Compound & Symmetry & Case & Theory & Remark & Result & lab value \\
\hline
Cs$_{2}$AgTiF$_{6}$ (cesium silver titanium fluoride) & Fm$\bar{3}$m & P = 3 GPa & DFT (PBEsol) & - & largest spin moment on one atom 0.884 μB & - \\
In$_{2}$AsP & P$\bar{4}$m2 & +2% axial strain in the [001] direction & DFT (PBE) & - & lattice constant a 4.265 Å; lattice constant c 6.198 Å; density 4.941 g/cm³; mean distance to the nearest neighbour 2.621 Å; shortest distance from P to its first shell of neighbours 2.606 Å; longest distance from P to its first shell of neighbours 2.606 Å & - \\
ZrTi2N3 & P-3m1 & - & DFT-LDA & - & density of states within about 0.2 eV of the Fermi level 0.345 states/eV per atom & - \\
tetragonal silver thiogallate & - & - & DFT-LDA & without LO-TO splitting & top optical phonon 367 cm-1 & highest zone-centre phonon 368.3 cm⁻¹ (E(TO) mode) \\
Cd$_{2}$Zn$_{2}$S$_{3}$Se & P3m1 & - & PET-OMat-S (machine-learned potential) & without LO-TO splitting & top optical phonon 313 cm-1 & - \\
cesium silver indium chloride double perovskite & - & - & r²SCAN+D3(BJ) & - & computed smallest direct gap 1.440 eV & - \\
intermetallic Ag$_{5}$NiSn$_{2}$ & Pm & - & DFT (PBE) & - & volume 18.7 Å³/atom & - \\
MgZn$_{2}$O$_{3}$ (magnesium zinc oxide) & Imm2 & under biaxial strain of +1.6% in the (001) plane & DFT (PBEsol) & - & longest distance from Mg to its first shell of neighbours 1.975 Å & - \\
La$_{2}$FeAlO$_{6}$ (lanthanum iron aluminum oxide) & P4/mmm & - & DFT (PBEsol) & - & energy of formation -2.92 eV/atom & - \\
NaLiNb$_{2}$O$_{6}$ (sodium lithium niobium oxide) & R3 & (0001) in-plane biaxial strain of +2%, no out-of-plane cell relaxation & DFT (r2SCAN) & - & hole mass (harmonic mean over directions) 2.976 m_e & - \\
GaAl2P3 & P3m1 & on the lattice of GaAl2As3 & SevenNet-0+D3(BJ) (machine-learned potential) & without LO-TO splitting & top optical phonon 373 cm-1 & - \\
TaMoSe4 & P-6m2 & - & rev-vdW-DF2 & - & energy of formation -0.73 eV/atom & - \\
intermetallic CoAgSn$_{2}$ & Pmn2$_{1}$ & - & DFT (PBE) & - & density of states within about 0.2 eV of the Fermi level 0.581 states/eV per atom & - \\
Mo$_{3}$FeN$_{4}$ (molybdenum iron nitride) & P2/m & under uniaxial strain of +3% in the [010] direction, other dimensions fixed & RPBE & - & net moment 0.37 μB/atom & - \\
Sn$_{3}$SiS$_{4}$Se$_{4}$ & P$\bar{3}$m1 & - & vdW-DF & - & energy of formation -0.35 eV/atom & - \\
LaScB$_{2}$O$_{6}$ & R$\bar{3}$ & +1.5% axial strain in the [11$\bar{2}$0] direction & DFT (PBEsol) & doubtful & hole mass (harmonic mean over directions) 1.764 m_e & - \\
Cd3BeS2Se2 & Cmm2 & - & DFT (PBEsol) & - & density 5.076 g/cm³; mean distance to the nearest neighbour 2.319 Å; lattice constant a 8.011 Å; lattice constant b 8.136 Å; lattice constant c 5.705 Å; mean distance from the Be site to its 4 nearest neighbours 2.200 Å & - \\
SnBiBr & P3m1 & at 1 GPa & r²SCAN+D3(BJ) & - & volume 29.0 Å³/atom & - \\
HfSSe & R3m & under uniaxial strain of +2% in the [1$\bar{1}$00] direction, other dimensions fixed & DFT (PBE) & - & hole mass (harmonic mean over directions) 0.362 m_e; energy relative to the unstrained cell 1.883 meV/atom; uniaxial stress, positive in tension 1.555 GPa & - \\
B3 silver(I) bromide & - & under biaxial strain of +1% in the (001) plane & DFT (PBE) & - & volume 31.5 Å³/atom & unstrained AgBr (Fm-3m): volume 24.04 Å³/atom (diffraction) \\
NaBiZr$_{2}$O$_{6}$ (sodium bismuth zirconium oxide) & P4mm & - & DFT (PBEsol) & - & computed smallest direct gap 2.815 eV & - \\
Sn$_{6}$Pb$_{5}$Si (tin lead silicide) & P1 & - & PET-OMat-S (machine-learned potential) & - & bulk modulus 31 GPa & - \\
CdMnO$_{2}$ (cadmium manganese oxide) & R3m & - & MACE-MPA-0 (machine-learned potential) & not the ground state & elastic constant C44 10.26 GPa; Poisson's ratio (Hill average) 0.410; longitudinal speed of sound in a polycrystal 4.646 km/s; transverse speed of sound in a polycrystal 1.818 km/s; elastic Debye temperature 245.7 K & - \\
MgC2 & I4/mmm & - & DFT (PBE) & - & volume 13.1 Å³/atom & - \\